Crystal  Symmetry  Theory  Remark  Formation energy [eV/atom]  measured
Sc3AlSi2  Immm  DFT-PBEsol  -  -0.74  -
Zn5S3Te2  C2  r2SCAN+SOC  doubtful: it includes the strain energy of another functional's geometry  -0.78  -
Hf2Rh  I4/mcm  DFT-HSE06  doubtful: it includes the strain energy of another functional's geometry  -0.66  Hf2Rh (Fd-3m): formation enthalpy = -201 kJ/mol (give or take 0.016)
ZrAgZnIn  P4mm  RPA@r2SCAN  -  -0.21  -
Hf2SnGeO8  Cmmm  DFT-r2SCAN  -  -2.85  -
Sc2InSe  R-3m  WC  doubtful: it includes the strain energy of another functional's geometry  -1.05  -
CsAuZnTeSe  C2/m  DFT-r2SCAN  -  -0.80  -
Ca3In2Al  Cmmm  DFT-r2SCAN  -  -0.45  -